Simulation summary

Task: estimate the r²SCAN+rVV10 result for the (01-1) surface of Ru4Fe2Y3 (P-1, No. 2).
Answer: surface energy per unit area 2.21 J/m²

Task: estimate the HSE06 result for 3R-ScAgO2.
Answer: computed minimum direct band gap 4.16 eV and computed E_gap with SO coupling 3.50 eV
When it is measured, the optical gap is 3.8 eV (powder, diffuse reflectance).

Q: What does HSE06 give for CuLaOTe (P4/nmm, No. 129)?
A: The computed minimum direct band gap is 2.17 eV.
Experimentally, it has a band gap of 2.31 eV (P4/nmm, 298 K, bulk).

Q: What does r²SCAN give for the (001) surface of In2Ba3O5Te (P4/mmm, No. 123)?
A: The surface energy per unit area is 0.51 J/m².

Q: What does r²SCAN give for Y2Fe17C2 (C2/m)?
A: The largest atom-resolved magnetic moment is 2.96 μ_B, the net magnetization is 1.81 T, the magnitude of the spin polarization at the Fermi level is 19 % and the energy gain of the FM state over the most stable alternative spin configuration is 57 meV per magnetic atom.

Q: What does r²SCAN+rVV10 give for PdTlF6 (P-1, No. 2)?
A: The largest atom-resolved magnetic moment is 0.60 μ_B, the net magnetization is 0.00 T and the energy gain of the FM state over the most stable alternative spin configuration is -3 meV per magnetic atom.

Q: What does r²SCAN give for ScAlO3 perovskite (Pnma)?
A: The magnetization M is 0.00 Bohr magnetons per atom.

Task: estimate the r²SCAN result for MgCu2SiSeS3 (Cm, No. 8).
Answer: energy of the next band above the CBM at the same k-point, relative to the CBM 0.36 eV, minimum VB1–VB2 splitting over states near the VBM 0.01 eV, effective hole mass mh* along the direction of smallest mass 0.96 mₑ, maximum eigenvalue of the hole effective-mass tensor 1.58 mₑ, depth of the highest opposite-spin valence state below the valence band maximum 0.00 eV and energy separation to the next band at the valence band maximum 0.01 eV

Q: What does r²SCAN give for ReZr5Ba24O36 (P-3, No. 147) (remark: the magnetic order is undecided)?
A: The magnetization M is 0.05 Bohr magnetons per atom.

Task: estimate the RPBE result for Heusler MnCo2Ge (remark: on (110)).
Answer: double-layer capacitance (RPBE) 18.3 μF/cm² and potential of zero charge (RPBE) -0.34 V

Task: estimate the r²SCANh result for CrMg16Sr7P16 (C2/m, No. 12).
Answer: computed energy gap 1.18 eV

Q: What does r²SCAN give for the (10-11) surface of IrBiBa2O6 (R-3, No. 148)?
A: The IP is 2.97 eV.

Task: estimate the r²SCAN+rVV10 result for Bi2K3I6Br3 (P-3m1, No. 164).
Answer: formation energy -1.07 eV per atom

Q: What does r²SCAN+rVV10 give for ZnCdGe2As4 (I-4, No. 82)?
A: The elastic shear modulus is 37 GPa and the Young's modulus (Y) is 93 GPa.

Task: estimate the r²SCAN result for Hf5N4 (I4/m, No. 87).
Answer: bulk modulus 241 GPa

Q: What does r²SCAN give for the (001) surface of MgCu2SiTe4 (I-42m, No. 121)?
A: The surface energy per unit area is 0.32 J/m².

Task: estimate the r²SCAN result for SnTa2 (I4/mmm, No. 139).
Answer: magnetization M 0.00 Bohr magnetons per atom

Task: estimate the r²SCAN+rVV10 result for Al4CdAs4Se (R3m, No. 160).
Answer: formation energy -0.62 eV per atom

Q: What does the study of adsorption in HSE06+D4 (starting from r²SCAN's structures) give for the (10-10) surface of Mo3CsCl7 (P-31c, No. 163)?
A: The energy of adsorption of CO from the D4-corrected HSE06 hybrid functional is -0.20 eV.

Q: What does r²SCAN+rVV10 give for a neutral Se vacancy in SnInAgSe4 (I-4, No. 82) (Se-rich regime)?
A: The E_f is 1.75 eV.

Q: What does r²SCAN give for the (10-12) surface of Ti2Rh3Cu (P-3m1)?
A: The surface energy per unit area is 2.40 J/m².

Q: What does r²SCAN+rVV10 give for AgTa2Te4 (C2/m)?
A: The atomic volume is 25.1 Å³ per atom.

Task: estimate the r²SCAN result for the (51-1) surface of Mo5Nb2Ti5 (C2/m, No. 12).
Answer: work function φ 4.58 eV

Q: What does r²SCAN+rVV10 give for BiSbTeSe2 (R3m, No. 160)?
A: The elastic shear modulus is 21 GPa and the Young's modulus (Y) is 51 GPa.

Q: What does r²SCAN give for Ho4Ga3Ge (Pmm2)?
A: The bulk modulus is 80 GPa.

Task: estimate the PBEsol result for Ti2GeSi (P21/m, No. 11).
Answer: theoretical density 5.42 g/cm³, signed distance to the hull of all other phases (positive above) 14 meV atom⁻¹ and electronic density of states at the Fermi level N(EF) 0.26 per eV per atom

Task: estimate the r²SCAN result for Al2MnSi (P63/mmc, No. 194).
Answer: atomic volume 13.7 Å³ per atom

Q: What does r²SCAN give for PbZr3N (Cmcm, No. 63)?
A: The formation energy is -1.01 eV per atom.

Task: estimate the r²SCAN+D4 result for Sb3TeSe2 (P-3m1, No. 164).
Answer: bulk modulus 32 GPa

Q: What does r²SCANh give for Mo8NiCa7O32 (P1, No. 1) (remark: the magnetic order is undecided)?
A: The largest atom-resolved magnetic moment is 1.69 μ_B and the net magnetization is 0.04 T.

Q: What does r²SCAN give for Cd2Ag3Rb (P6/mmm, No. 191)?
A: The theoretical density is 7.23 g/cm³, the signed distance to the hull of all other phases (positive above) is 38 meV atom⁻¹, the atomisation energy per atom is 1.94 eV per atom and the electronic density of states at the Fermi level N(EF) is 0.42 per eV per atom.

Task: estimate the r²SCAN result for FeSb2O6 (P42/mnm, No. 136).
Answer: Wulff shape elongation 1.1, flatness of the Wulff construction 1, average surface energy γ_avg of the Wulff particle 0.88 J/m², formation energy of a 5 nm nanoparticle -1.473 eV per atom, Wadell sphericity of the Wulff polyhedron 0.93 and A({001})/A_total from the Wulff construction 16.2 %